Q: What does DFT (r2SCAN) give for orthorhombic IrSi (pressure: 2.5 GPa)?
A: The average volume per atom is 14.0 Å³ per atom.
Experiment gives IrSi (Pnma) at ambient pressure a volume of 13.99 Å³/atom (diffraction).

Q: What does PET-OMat-S (machine-learned potential) give for the tantalum vanadium phosphide Ta₂VP₃ [No. 174]?
A: The average volume per atom is 17.1 Å³ per atom.

Task: estimate the DFT-PBEsol result for WMoRuCo [Pmmm].
Answer: average volume per atom 13.6 Å³ per atom

Task: estimate the DFT-PBEsol result for GaB₄As₅ [No. 44] (pressure: 0.5 GPa).
Answer: average volume per atom 15.1 Å³ per atom